formula & symmetry & system & functional & remark & result & experimental value \\
\hline
Cd3SSeTe & P1 & Cm ordered phase, 71% dissimilar pairs & PET-OMat-S (machine-learned potential) & - & V/N 30.6 A^3/atom & - \\
La$_2$MnAlO$_6$ & C2/m & - & PBEsol & - & V/N 11.3 A^3/atom & - \\
In4Ga3AlN8 & Pm & - & PET-OMat-S+D3(BJ) (machine-learned potential) & - & heat of formation -0.38 eV/atom & - \\
InBiSb$_4$Se$_6$Te$_3$ & - & sheet & PBE & doubtful & electron affinity (EA) 4.43 eV & - \\
PbSrPt$_2$O$_6$ & P$\bar{6}$m2 & - & LAK & doubtful & directional harmonic mean hole mass ⟨1/m$_h$*⟩⁻¹ 2.235 m_0 & - \\
3C-SiC & F$\bar{4}$3m & - & PET-OMAD-S+D3(BJ) (machine-learned potential) & - & V/N 10.2 A^3/atom & volume = 10.35 Å³/atom (diffraction) \\
MgSnO2 & Amm2 & - & LDA & doubtful: it includes the strain energy of another functional's geometry & heat of formation -1.94 eV/atom & - \\
InAgF$_2$Cl$_2$ & P4mm & pressurized to 3 GPa & PBE+D3(BJ) & - & ΔV/V$_0$ -8.558 % & - \\
EuGeN$_2$ & P3m1 & ε$_{biax}$ = -1% in the (0001) plane & PBEsol & - & V/N 15.2 A^3/atom & - \\
Pb$_2$PTaO$_6$ & Amm2 & - & PBEsol & without LO-TO splitting & ω$_{max}$(Γ) 862 cm^-1 & - \\
TiSb & P6$_3$/mmc & starting from the wurtzite structure & PBE & - & electronic DOS in a window of about ±0.2 eV centered on the Fermi energy 1.400 states/eV per atom; Fermi-surface average of v$_F$ 2.092 10⁵ m/s; relative energy E$_{rel}$ (reference: P63/mmc structure) 363.6 meV per atom & - \\
Mo$_3$Fe$_3$Sn$_2$ & Amm2 & under uniaxial strain of -1.2% in the [001] direction & PBEsol & - & lattice parameter along the a axis 4.480 Å; lattice parameter b 5.532 Å; lattice parameter c 9.747 Å; density ρ 9.524 g/cm^3; average nearest-neighbour interatomic distance 2.588 Å; shortest bond length from Sn to its first coordination sphere 2.711 Å & - \\
Mo$_3$Fe$_3$N & Fd$\bar{3}$m & - & PBE & not the ground state & V/N 11.9 A^3/atom & - \\
RuFe & Cmmm & - & LDA & - & heat of formation 0.35 eV/atom & - \\
NbP & F$\bar{4}$3m & - & revPBE & - & heat of formation -0.08 eV/atom & - \\
ordered Mg$_{0.5}$Cd$_{0.5}$S$_{0.5}$Se$_{0.5}$ & R3m & - & PBEsol & - & directional harmonic mean hole mass ⟨1/m$_h$*⟩⁻¹ 0.394 m_0 & - \\
IrCo$_2$ & Immm & ε$_{biax}$ = +4.5% in the (010) plane & PET-OMat-S (machine-learned potential) & - & strain-induced change in total energy 34.24 meV per atom; mean in-plane stress (negative in compression) 9.274 GPa & - \\
ZrV$_5$CN$_5$ & P3m1 & ε$_{biax}$ = +1% in the (0001) plane & revTPSS & - & electronic DOS in a window of about ±0.4 eV centered on the Fermi energy 0.447 states/eV per atom & - \\
MgO & Pm$\bar{3}$n & - & HSE06@PBE & - & theoretical direct band gap 4.499 eV & MgO (Fm-3m): band gap = 7.8 eV (direct) \\
PtPdSi & F-43m & - & rev-vdW-DF2 & - & V/N 15.6 A^3/atom & - \\
CdSnF$_4$ & R$\bar{3}$m & - & HSE06@PBE & - & theoretical E$_{gap}$ 3.30 eV & - \\
ScGaO$_3$ & Cm & in the unit cell of InGaO$_3$ & PBE & - & theoretical direct band gap 2.775 eV & - \\
HfPtS$_2$Se$_2$ & P3m1 & - & HSE06 & - & theoretical direct band gap 1.865 eV & - \\
MgCdZnSe$_3$ & P3m1 & - & PET-OMAD-S (machine-learned potential) & - & heat of formation -0.80 eV/atom & - \\
BaPbGe2O6 & P4/mmm & - & PBE & - & V/N 12.5 A^3/atom & - \\
hcp Ag & - & - & CHGNet 0.3.0 (machine-learned potential) & - & bulk modulus 74 GPa & Ag (phase not stated): bulk modulus = 103.6 GPa (293 K, cubic, from single-crystal elastic constants) \\
zinc-blende Si$_{0.5}$Sn$_{0.5}$ & - & - & WC & - & V/N 26.9 A^3/atom & - \\
Ge$_2$As$_2$Te$_5$ & P$\bar{3}$m1 & ε$_{biax}$ = +0.8% in the (0001) plane & rev-vdW-DF2 & - & theoretical E$_{gap}$ 0.21 eV & - \\
CsCl-type InRh & Pm-3m & - & AM05 & - & V/N 16.2 A^3/atom & volume = 16.32 Å³/atom (diffraction) \\
La2FeGaO6 & R-3 & - & PBEsol & doubtful: it includes the strain energy of another functional's geometry & heat of formation -2.57 eV/atom & - \\
MgCd2BeS4 & P3m1 & - & PET-OMat-S (machine-learned potential) & - & min. optical phonon freq. at Γ (imag. as negative) 34.93 cm^-1 & - \\
Hg$_2$ZnTe$_3$ & Imm2 & - & PBE & - & lattice parameter along the a axis 4.585 Å; lattice parameter b 13.76 Å; lattice parameter c 6.510 Å; density ρ 6.869 g/cm^3; average nearest-neighbour interatomic distance 2.748 Å; shortest bond length from Te to its first coordination sphere 2.677 Å & - \\